Q: What does BLYP give for tetragonal VCu2AgSe4 (P-42m)?
A: The theoretical smallest direct gap is 0.850 eV.

Q: What does r2SCAN-L give for tetragonal Cu4Rh2La (I4/mmm)?
A: The volume is 15 Å³ per atom.

Q: What does Stillinger-Weber (force field) give for monoclinic ZnHgCd2Se4 (Cm)?
A: The volume is 26 Å³ per atom.

Q: What does optB88-vdW give for orthorhombic NiIrMnV (Pmmm) (remark: doubtful: it includes the strain energy of another functional's geometry)?
A: The formation energy is -0.3 eV per atom.

Task: estimate the DFT-HSE06 result for tetragonal Mo2W4VTa (P-4m2) (remark: doubtful: it includes the strain energy of another functional's geometry).
Answer: formation energy -0.1 eV per atom

Task: estimate the BLYP+D3(BJ) result for hexagonal HgO (biaxially strained by +3% in the (11-20) plane).
Answer: lowest optical phonon at the zone centre (negative if imaginary) 33.27 cm⁻¹

Q: What does DFT-PBEsol give for tetragonal Mg4CsP2As (P4/mmm)?
A: The formation energy is -0.6 eV per atom.

Task: estimate the HISS result for cubic Na (Im-3m) (biaxially strained by -0.75% in the (111) plane) (remark: doubtful: the k-mesh, or the interpolation on it, may be too coarse).
Answer: energy relative to the unstrained cell 0.251 meV/atom

Task: estimate the DFT (LDA) result for Cu2Sb-type AlMnGe (biaxially strained by -1% in the (110) plane).
Answer: density of states within about 0.2 eV of the Fermi level 0.643 states/eV per atom, spin polarisation near the Fermi level -41.74 %, largest spin moment on one atom 1.930 μB, energy relative to the unstrained cell 2.693 meV/atom and mean in-plane stress, positive in tension -2.839 GPa
In the lab, unstrained AlMnGe (P4/nmm) shows an ordered moment of 1.4 μB (powder, for Mn, neutron diffraction).

Q: What does DFT-HSE06 give for rhombohedral CdSe (R3m) (in the CdS lattice)?
A: The theoretical band gap is 1.9 eV.
Experiment gives CdSe (phase not stated) a band gap of 1.7 eV (n-type electrode).

Task: estimate the DFT-PBEsol result for AgCuHgSiSe4 (I-4).
Answer: theoretical band gap 0.0 eV

Q: What does OFR2 give for orthorhombic CuRhZr4 (Cmmm) (remark: doubtful: it includes the strain energy of another functional's geometry)?
A: The formation energy is -0.3 eV per atom.

Q: What does DFT-r2SCAN give for hcp Fe (biaxially strained by +1.5% in the (11-20) plane)?
A: The lowest optical phonon at the zone centre (negative if imaginary) is 234.7 cm⁻¹.

Task: estimate the BLYP result for cubic CrMoV2 (Fm-3m) (uniaxial strain ε = -0.75% along [110]).
Answer: theoretical band gap 0.0 eV

Task: estimate the SG4 result for orthorhombic NiFeMn2 (Pmm2) (P = 4 GPa) (remark: without LO-TO splitting).
Answer: highest zone-center phonon 346 cm⁻¹

Q: What does DFT-r2SCAN give for monoclinic AlGaIn2Sb4 (Pm)?
A: The lowest optical phonon at the zone centre (negative if imaginary) is 33.38 cm⁻¹.

Q: What does r2SCAN+D3(BJ)-ATM give for Cs2HfF6 (P-3m1)?
A: The formation energy is -3.7 eV per atom.

Task: estimate the optB88-vdW result for tetragonal SnMgBa (P4/nmm).
Answer: density of states within about 0.2 eV of the Fermi level 0.155 states/eV per atom

Task: estimate the rVV10 result for SrIn2I4 (C2/m).
Answer: electron effective mass 0.36 electron masses

Task: estimate the DFT-HSE06 result for tetragonal Zn2MgO3 (I4/mmm) (biaxially strained by -0.8% in the (001) plane).
Answer: theoretical smallest direct gap 4.481 eV
When Zn2MgO3 (alloy, P63mc) is measured, the band gap is 3.99 eV (film, optical transmission).

Task: estimate the DFT-HSE06 result for monoclinic Ag6AsPS8 (Pm) (-2.4% [100] uniaxial strain, lateral dimensions fixed).
Answer: theoretical band gap 1.9 eV

Q: What does rVV10 give for orthorhombic OsOCl2 (Immm)?
A: The volume is 19 Å³ per atom.

Task: estimate the DFT-HSE06 result for tetragonal SnCa8GeP2 (I4/mmm) (P = 3 GPa).
Answer: theoretical band gap 0.0 eV

Task: estimate the HSE12 result for rhombohedral RhKSe2 (R3m) (biaxially strained by +3% in the (0001) plane).
Answer: lowest optical phonon at the zone centre (negative if imaginary) 95.49 cm⁻¹

Task: estimate the DFT-r2SCAN result for hexagonal InPdHf (P63/mmc).
Answer: lattice constant a 4.705 Å, lattice constant c 5.867 Å, density 11.80 g/cm³ and mean distance to the nearest neighbour 2.789 Å

Task: estimate the DFT-HSE06 result for tetragonal HgPb3Se4 (P4/mmm).
Answer: density of states within about 0.2 eV of the Fermi level 0.050 states/eV per atom

Task: estimate the DFT (LDA) result for orthorhombic Mg3CdO4 (Cmmm).
Answer: bulk modulus 169 GPa

Task: estimate the revPBE0 result for monoclinic Zn3CdS3Te (Cm) (uniaxial strain ε = +3% along [100]).
Answer: theoretical band gap 1.8 eV

Task: estimate the LC-ωPBE result for monoclinic Cd4K2RbCsAs4 (C2/m) (uniaxial strain ε = +2.4% along [001]).
Answer: theoretical smallest direct gap 5.247 eV

Q: What does DFT-PBEsol give for scheelite-type WBaO4 (biaxially strained by -2% in the (001) plane)?
A: The lowest optical phonon at the zone centre (negative if imaginary) is 54.47 cm⁻¹, the mean electronic relative permittivity is 3.582, the long-wavelength refractive index (mean over directions) is 1.893 and the birefringence (extraordinary less ordinary index) is 0.004.
Measurements on unstrained WBaO4 (tetragonal, I41/a) find a refractive index of 1.84 (at 1064 nm).

Q: What does DFT-r2SCAN give for hexagonal Mg3BN3?
A: The volume is 12 Å³ per atom.
Experimentally, Mg3BN3 (P63/mmc) has a volume of 12.46 Å³/atom (diffraction).

Q: What does DFT-PBEsol give for hcp Cd (P63/mmc) (remark: doubtful: it relaxed to a cell whose proportions differ from the given one's by over 8%)?
A: The phonon-limited resistivity at 300 K is 8 μΩ cm.
In the lab, it shows a resistivity of 7.7 μΩ cm (hexagonal).